crystal & symmetry & case & functional & remark & result & experimental value \\
\hline
LaLuO$_3$ & P3m1 & under uniaxial strain of +1.6% in the [0001] direction & DFT-PBE & without LO-TO splitting & maximum zone-center phonon frequency (no LO-TO splitting) 506 cm-1 & - \\
1T-PdTe$_2$ & - & under uniaxial strain of +1% in the [1-100] direction & DFT-PBEsol & - & D(E) averaged from about 0.2 eV below to about 0.2 eV above E$_F$ 0.492 states/eV per atom; energy relative to the unstrained structure 0.497 meV atom⁻¹; tension-positive uniaxial stress 0.723 GPa & - \\
Al$_2$LaLuO$_6$ & P4/mmm & - & LAK & - & effective mass of electrons 0.52 m_0 & - \\
AlAs$_2$Ga$_2$Sb & I-4m2 & - & PET-OMAD-S (machine-learned potential) & - & volume per atom 24.6 Å³ per atom & - \\
AlO$_3$Sc & R32 & - & DFT (LDA) & - & effective mass of electrons 1.79 m_0 & - \\
CoLuRh & Imma & - & PET-OMat-S (machine-learned potential) & - & Hill shear modulus 46.87 GPa; aggregate Young's modulus Y (VRH) 125.7 GPa; Hill-averaged Poisson ratio 0.341; v$_L$ (polycrystal) 4.075 km/s; polycrystalline transverse sound velocity 2.003 km/s; Θ$_D$ (elastic) 266.0 K & - \\
ordered Ga$_{0.4}$Al$_{0.6}$As & I-4m2 & +0.8% equibiaxial strain in (001) & revPBE+D3(BJ) & - & effective mass of electrons 0.12 m_0 & - \\
CHfNTi & R3m & - & DFT-r2SCAN & - & mass per unit volume 9.560 g/cc; ⟨d$_{NN}$⟩ 2.202 Å; a-axis lattice constant 3.144 Å; length of lattice vector c 15.36 Å; ⟨d$_{NN}$⟩ (Ti site, 6-fold coordination) 2.194 Å & - \\
Al$_2$O$_3$ & P-4m2 & - & AM05+U & - & volume per atom 10.2 Å³ per atom & Al2O3 (R-3c): volume 8.50 Å³/atom (diffraction) \\
NbS$_8$Sn$_2$W & P3m1 & under 6 GPa & rev-vdW-DF2 & - & volume per atom 18.4 Å³ per atom & - \\
Ni & Fm-3m & - & DFT-PBEsol & - & volume per atom 10.4 Å³ per atom & volume 10.94 Å³/atom (diffraction) \\
ordered Hf$_{0.5}$Zr$_{0.25}$Ti$_{0.25}$S$_2$ & P-42m & under 7.5 GPa & DFT-PBE & doubtful & hole effective mass m$_h$* harmonically averaged over directions 0.839 m_0 & - \\
BGaN$_2$ & P3m1 & - & GW (G0W0 from PBE) & - & calculated lowest direct band-gap energy E$_{dir}$ 4.782 eV & - \\
Cu2SeTe & P-6m2 & - & DFT-PBE & without LO-TO splitting & maximum zone-center phonon frequency (no LO-TO splitting) 170 cm-1 & - \\
ordered Cd$_{0.5}$Hg$_{0.5}$S & P-4m2 & - & PET-OMat-S (machine-learned potential) & - & K$_0$ 51 GPa & - \\
Ge$_2$PbSn & Pmm2 & - & DFT-PBEsol & - & mass per unit volume 8.153 g/cc; ⟨d$_{NN}$⟩ 2.843 Å; a-axis lattice constant 5.451 Å; unit-cell edge length b 5.581 Å; length of lattice vector c 3.154 Å; ⟨d$_{NN}$⟩ (Pb site, 6-fold coordination) 3.059 Å & - \\
C$_5$HfNb$_2$Ta$_2$ & R-3m & -3% equibiaxial strain in (0001) & DFT-PBEsol & - & D(E) averaged from about 0.2 eV below to about 0.2 eV above E$_F$ 0.303 states/eV per atom & - \\
TaVO4 & Pmmm & - & PET-OMat-S (machine-learned potential) & - & lowest zone-center optical phonon frequency (negative if imaginary) -85.74 cm-1 & - \\
CrSi2-type Ge$_2$Ta & - & - & SevenNet-0 (machine-learned potential) & - & volume per atom 16.4 Å³ per atom & volume 15.79 Å³/atom (diffraction) \\
calcite-type BO$_3$Sc & - & -2% equibiaxial strain in (11-20) & DFT-PBE & - & volume per atom 10.0 Å³ per atom & unstrained BO3Sc (R-3c): volume 9.93 Å³/atom (diffraction) \\
delta-NW & - & -1% equibiaxial strain in (0001) & PET-MAD-S 1.6 (machine-learned potential) & - & lowest zone-center optical phonon frequency (negative if imaginary) 402.5 cm-1 & - \\
FH$_2$La & P6/mmm & under uniaxial strain of -2% in the [11-20] direction & DFT-PBE & - & energy relative to the unstrained structure 2.217 meV atom⁻¹; tension-positive uniaxial stress -2.006 GPa & - \\
Hf$_2$NbO$_8$Ti & Cmmm & - & WC & - & magnetization M 0.07 Bohr magnetons per atom & - \\
antiperovskite AlCLa$_3$ & - & - & DFT-PBEsol & - & D(E) averaged from about 0.2 eV below to about 0.2 eV above E$_F$ 0.803 states/eV per atom & - \\
AsCa$_2$Cl & P3m1 & -1.5% equibiaxial strain in (0001) & PET-MAD-S 1.6 (machine-learned potential) & - & volume per atom 29.3 Å³ per atom & - \\
BiO$_4$Sb & Cmmm & -0.8% equibiaxial strain in (001) & DFT-PBEsol & - & a-axis lattice constant 7.083 Å; unit-cell edge length b 7.282 Å; length of lattice vector c 3.294 Å; mass per unit volume 7.715 g/cc; ⟨d$_{NN}$⟩ 2.050 Å; distance from bismuth to the closest atom in its first coordination shell 2.292 Å & - \\
GePtSiV & Pm & -1.5% equibiaxial strain in (001) & DFT-PBEsol & - & volume per atom 14.7 Å³ per atom & - \\
GeHfO$_8$Zr$_2$ & Pmm2 & - & DFT-PBE & - & volume per atom 11.3 Å³ per atom & - \\
cubic CdF$_3$Rb & - & - & DFT-PBEsol & without LO-TO splitting & maximum zone-center phonon frequency (no LO-TO splitting) 411 cm-1 & - \\
Ru7Rh3 & P3m1 & +3% biaxial strain in the (10-10) plane & DFT-PBEsol & - & volume per atom 13.9 Å³ per atom & - \\
LiNi6P4 & P-6m2 & - & SevenNet-0 (machine-learned potential) & - & Hill shear modulus 35.63 GPa; aggregate Young's modulus Y (VRH) 100.0 GPa; elastic stiffness c11 237.7 GPa; elastic stiffness c12 157.1 GPa; elastic stiffness c13 146.8 GPa; elastic stiffness c33 199.4 GPa & - \\
ordered GeSe$_{0.25}$Te$_{0.75}$ & C2/m & under 8 GPa & DFT-PBEsol & - & volume per atom 22.0 Å³ per atom & - \\